ScNi2 [Fd-3m]
functional: r²SCAN+D4
volume: 13 Å^3/atom
experimental value: volume 13.84 Å³/atom (diffraction)

Ni [Fm-3m]
functional: rev-vdW-DF2
volume: 11 Å^3/atom
experimental value: volume 10.94 Å³/atom (293 K, diffraction)

Sc₂Cu₂Sr₃O₅S₂ [#139]
functional: r²SCAN+D3
volume: 15 Å^3/atom
experimental value: volume 15.42 Å³/atom (diffraction)

IrS2 [Pnma]
functional: rVV10
volume: 18 Å^3/atom
experimental value: volume 16.54 Å³/atom (diffraction)

ZnLa₂BaO₅ [#140]
functional: DFT-LDA
volume: 15 Å^3/atom
experimental value: volume 15.37 Å³/atom (diffraction)

PdTe₂ (palladium ditelluride) [#164]
functional: rev-vdW-DF2
volume: 25 Å^3/atom
experimental value: volume 23.90 Å³/atom (113 K, diffraction)

Cs₂CO₃ (cesium carbonate) [#14]
functional: r²SCAN+rVV10
remark: it relaxed far from the starting structure
volume: 20 Å^3/atom
experimental value: volume 21.21 Å³/atom (diffraction)

Ga₄Pb₄GeS₁₂ [#114]
functional: SCAN
volume: 24 Å^3/atom
experimental value: volume 23.43 Å³/atom (293 K, diffraction)

SnSr₂Se₅ [#18]
functional: B3LYP
volume: 30 Å^3/atom
experimental value: volume 26.99 Å³/atom (293 K, diffraction)

α-Sn₂Pd
functional: r²SCAN+D4
volume: 22 Å^3/atom
experimental value: volume 21.37 Å³/atom (diffraction)

D024 Pd₃Ti [#194]
functional: vdW-DF3-opt2
volume: 15 Å^3/atom
experimental value: Pd3Ti (Pm-3m): volume 13.94 Å³/atom (diffraction)

NiSc [#221]
functional: r²SCAN+D3
volume: 15 Å^3/atom
experimental value: volume 15.94 Å³/atom (diffraction)

rubidium-intercalated graphite (RbC₈)
functional: r2SCAN meta-GGA
volume: 13 Å^3/atom

Ba₄Ge₃S₉Cl₂ [#173]
functional: r²SCAN+D4
volume: 28 Å^3/atom
experimental value: volume 27.96 Å³/atom (293 K, diffraction)

monoclinic NiP2 [C2/c]
functional: AM05
volume: 14 Å^3/atom
experimental value: volume 14.50 Å³/atom (diffraction)

Fe₂LuO₄ [#166]
functional: BLYP
volume: 13 Å^3/atom
experimental value: volume 12.34 Å³/atom (diffraction)